DFT-PBEsol predicts that a tetragonal V2MoO6(001) slab [P42/mnm] (4.1 Å thick film) has a near-Fermi-level density of states (DOS, window half-width ≈ 0.2 eV) of 0.655 states/eV per atom.
LDA (VWN) gives Sc3Ir2Ni [P4/mmm] a near-Fermi-level density of states (DOS, window half-width ≈ 0.2 eV) of 0.443 states/eV per atom.
MGGAC predicts that a tetragonal V3Mo2Ru(101) slab [P4/mmm] (11.4 Å thick film) has a near-Fermi-level density of states (DOS, window half-width ≈ 0.2 eV) of 0.727 states/eV per atom.
DFT (LDA) gives a free-standing 2D crystal of orthorhombic NbMoSe3Te [Pmn21] (1 layer thick) a near-Fermi-level density of states (DOS, window half-width ≈ 0.2 eV) of 0.879 states/eV per atom.
DFT-r2SCAN predicts that an orthorhombic Pd2B(010) slab [Pnnm] (7.6 Å thick film) (remark: doubtful) has a near-Fermi-level density of states (DOS, window half-width ≈ 0.2 eV) of 0.294 states/eV per atom.
DFT-PBEsol predicts that the (10-10) surface of Zr2MoB6 [P6/mmm] (4.6 Å film) has a near-Fermi-level density of states (DOS, window half-width ≈ 0.2 eV) of 0.493 states/eV per atom.
HISS predicts that the (100) surface of Sr2PtZn [P21/m] (17.3 Å film) has a near-Fermi-level density of states (DOS, window half-width ≈ 0.2 eV) of 0.424 states/eV per atom.
HSEsol gives a (100) thin film of BaRuIrAs2 (approx. thickness 8 Å, Cu instead of the outermost Ru) a near-Fermi-level density of states (DOS, window half-width ≈ 0.2 eV) of 0.273 states/eV per atom.
r2SCAN+rVV10 predicts that a tetragonal TiWCr2N2(110) slab [P4mm] (4.1 Å thick film) has a near-Fermi-level density of states (DOS, window half-width ≈ 0.2 eV) of 0.588 states/eV per atom.
LDA+SOC predicts that the (010) surface of PtSeTe [P21/m] (9.8 Å film) has a near-Fermi-level density of states (DOS, window half-width ≈ 0.2 eV) of 0.407 states/eV per atom.
DFT-HSE06 gives an orthorhombic ZrCuGa(100) slab [Pnma] (9.7 Å thick film) a near-Fermi-level density of states (DOS, window half-width ≈ 0.2 eV) of 0.635 states/eV per atom.
DFT-PBEsol predicts that a cubic YTiF6(001) slab [Fm-3m] (4.1 Å thick film) has a near-Fermi-level density of states (DOS, window half-width ≈ 0.2 eV) of 0.584 states/eV per atom, an electron spin polarization in an energy window around E_F of 99.87 % and a largest atomic spin magnetic moment of 0.533 Bohr magnetons.
DFT-PBEsol gives a hexagonal MgIn2(10-10) slab [P-62m] (4.8 Å thick film) (remark: doubtful) a near-Fermi-level density of states (DOS, window half-width ≈ 0.2 eV) of 0.552 states/eV per atom.
WC gives tetragonal Ta3Nb4 [I4/mmm] a near-Fermi-level density of states (DOS, window half-width ≈ 0.2 eV) of 1.446 states/eV per atom.
DFT-r2SCAN predicts that an orthorhombic Zr3PtN(110) slab [Cmcm] (12.8 Å thick film) has a near-Fermi-level density of states (DOS, window half-width ≈ 0.2 eV) of 0.638 states/eV per atom.
mBEEF gives tetragonal Ag8In [I4/mmm] a near-Fermi-level density of states (DOS, window half-width ≈ 0.2 eV) of 0.262 states/eV per atom.
HSEsol predicts that a (0001) thin film of HfSi2 (approx. thickness 11 Å, Zr instead of the outermost Hf) (remark: doubtful) has a near-Fermi-level density of states (DOS, window half-width ≈ 0.2 eV) of 0.293 states/eV per atom.
HISS+SOC predicts that ZrNiAl-type ScRuSi has a near-Fermi-level density of states (DOS, window half-width ≈ 0.2 eV) of 0.114 states/eV per atom.
DFT-r2SCAN gives a monoclinic RuBiAs(010) slab [P21/c] (12.9 Å thick film) a near-Fermi-level density of states (DOS, window half-width ≈ 0.2 eV) of 0.499 states/eV per atom.
DFT-r2SCAN gives a tetragonal VWRu(100) slab [P4/nmm] (4.5 Å thick film) (remark: doubtful) a near-Fermi-level density of states (DOS, window half-width ≈ 0.2 eV) of 0.735 states/eV per atom, an electron spin polarization in an energy window around E_F of 13.74 % and a largest atomic spin magnetic moment of 1.503 Bohr magnetons.
DFT-r2SCAN gives the (010) surface of Ti3C2N [Immm] (6.4 Å film) a near-Fermi-level density of states (DOS, window half-width ≈ 0.2 eV) of 0.258 states/eV per atom.
HISS gives a monoclinic Ba4AgGe(001) slab [C2/c] (12.3 Å thick film) a near-Fermi-level density of states (DOS, window half-width ≈ 0.2 eV) of 0.835 states/eV per atom.
SCAN+rVV10 predicts that Ag4Cu3 [I4/mmm] has a near-Fermi-level density of states (DOS, window half-width ≈ 0.2 eV) of 0.272 states/eV per atom.
MS-B86bl gives rhombohedral MoPd3 [R-3m] a near-Fermi-level density of states (DOS, window half-width ≈ 0.2 eV) of 0.990 states/eV per atom and a mean carrier speed at the Fermi energy of 4.105 10⁵ m/s.
r2SCAN+rVV10 predicts that a tetragonal Ti5Fe4Ga(101) slab [P4/mmm] (8.6 Å thick film) has a near-Fermi-level density of states (DOS, window half-width ≈ 0.2 eV) of 0.689 states/eV per atom.
DFT-PBEsol gives a (001) thin film of SrPd5Bi2 (roughly 12 angstroms thick, using the ordered phase's crystallographic axes) a near-Fermi-level density of states (DOS, window half-width ≈ 0.2 eV) of 0.667 states/eV per atom.
rMS-RPBEl predicts that an orthorhombic TaWMo2(010) slab [Immm] (9.0 Å thick film) has a near-Fermi-level density of states (DOS, window half-width ≈ 0.2 eV) of 0.711 states/eV per atom.
DFT-PBEsol gives a tetragonal PtCu2Al(100) slab [I-4m2] (5.6 Å thick film) (remark: doubtful) a near-Fermi-level density of states (DOS, window half-width ≈ 0.2 eV) of 0.320 states/eV per atom.
r2SCAN+rVV10 gives rock salt CrN [Fm-3m] (remark: not the ground state) a near-Fermi-level density of states (DOS, window half-width ≈ 0.2 eV) of 0.444 states/eV per atom, a mean carrier speed at the Fermi energy of 2.330 10⁵ m/s, an electron spin polarization in an energy window around E_F of 82.78 % and a largest atomic spin magnetic moment of 2.862 Bohr magnetons. Measurements on it find an ordered moment of 2.4 μB (for Cr, in the orthorhombic phase below the Néel point, by neutron diffraction).
DFT-PBEsol predicts that tetragonal Ta2WSi2 [P4/mbm] has a near-Fermi-level density of states (DOS, window half-width ≈ 0.2 eV) of 0.528 states/eV per atom, a Hill shear modulus of 131.8 GPa, a modulus of elasticity (Hill average) of 333.9 GPa, an elastic stiffness c11 of 424.5 GPa, an elastic stiffness c12 of 156.4 GPa and an elastic stiffness c13 of 173.2 GPa.
DFT-PBEsol gives a (001) thin film of EuVO4 (approx. thickness 11 Å, S instead of the outermost O) a near-Fermi-level density of states (DOS, window half-width ≈ 0.2 eV) of 1.688 states/eV per atom, an electron spin polarization in an energy window around E_F of 95.63 % and a largest atomic spin magnetic moment of 6.401 Bohr magnetons.
DFT-PBEsol predicts that a (110) thin film of ordered CaSnAs0.5P0.5 (approx. thickness 12 Å, Y instead of the outermost Ca) (remark: doubtful) has a near-Fermi-level density of states (DOS, window half-width ≈ 0.2 eV) of 0.231 states/eV per atom.